DFT results

Task: estimate the PET-OMAD-S (machine-learned potential) result for magnesium cadmium sulfide (MgCd2S3) [Cmc2_1].
Answer: volume 24 Å^3/atom

Task: estimate the GGA-PBEsol result for EuPtGe [P213].
Answer: volume 23 Å^3/atom
In the lab, it shows a volume of 23.43 Å³/atom (diffraction).

Q: What does HSE give for Al3Ga2P4As [Imm2]?
A: The calculated bandgap energy is 2.2 eV.

Q: What does B3PW91 give for V_Pb^0 in lanthanum lead tin oxide (La2PbSnO6) [R3] (supercell size: 40 atoms) (remark: doubtful)?
A: The calculated largest energy gap near the Fermi level is 2.426 eV.